DFT results

Formula & Symmetry & Case & Theory & Result & measured \\
\hline
Sc$_2$ZnSnO$_6$ & No. 146 & [0001] axis strained uniaxially by -2% & HSE06 & calculated smallest direct gap 4.904 eV & - \\
In$_2$ZnGeN$_4$ & No. 6 & - & HSE06 & calculated smallest direct gap 0.966 eV & - \\
Mg$_2$ZnO$_3$ & No. 129 & [100] axis strained uniaxially by +3% & HSE06 & calculated smallest direct gap 4.759 eV & - \\
Cs4AuCuAs2 & C2/m & at 2 GPa & PBEsol & calculated smallest direct gap 0.801 eV & - \\
AlSc$_3$O$_6$ & No. 146 & - & DD-r2SCANH & calculated smallest direct gap 7.455 eV & - \\
CaO & P63/mmc & +1.5% biaxial strain in the (0001) plane, other dimensions held & HSE06 & calculated smallest direct gap 4.943 eV & unstrained CaO (Fm-3m): smallest direct gap 7.08 eV (assigned to Γ though others put the least direct gap at X, at an unstated temperature) \\
Sr2Bi2O7 & Imma & - & M06-SX & calculated smallest direct gap 2.348 eV & - \\
α-SnS & Pnma & +3% biaxial strain in the (001) plane & HSE06 & calculated smallest direct gap 1.817 eV; energy relative to the unstrained cell 4.944 meV/atom; mean in-plane stress, positive in tension 1.006 GPa & unstrained SnS (Pnma): smallest direct gap 1.23 eV (20 K, photoreflectance) \\